DFT results

Crystal; Symmetry; System; expt.; Method; Calculated smallest direct gap [eV]
cubic sodium metaniobate; -; -; NaNbO3 (Pbcm): smallest direct gap 4.45 eV (295 K, spectroscopic ellipsometry); DFT-LDA; 2.178
Na3BiSe3; P213; -; -; DFT-LDA; 1.808
AlSc5N6; P31m, #157; in the Ga5AlN6 lattice; -; HSE03; 4.171
w-aluminium nitride; -; -; band gap 6.28 eV; revPBE+D3(BJ); 4.412
β-indium(II) selenide; -; (0001) plane strained biaxially by +0.8%; InSe (P63/mmc): band gap 1.34 eV (as the energy of the lowest free exciton, at 17 K, by optical absorption, on a single crystal); GW (G₀W₀@PBE); 0.760
Rb2KAsF6; Fm-3m; on the lattice of Rb2KInF6; -; optB88-vdW; 4.646
SnHfO4; P-4m2, #115; at a pressure of 3 GPa; -; revTPSS; 2.180
In2O3; P-3m1; -; In2O3 (cubic, Ia-3): band gap 2.8 eV; LAK; 1.320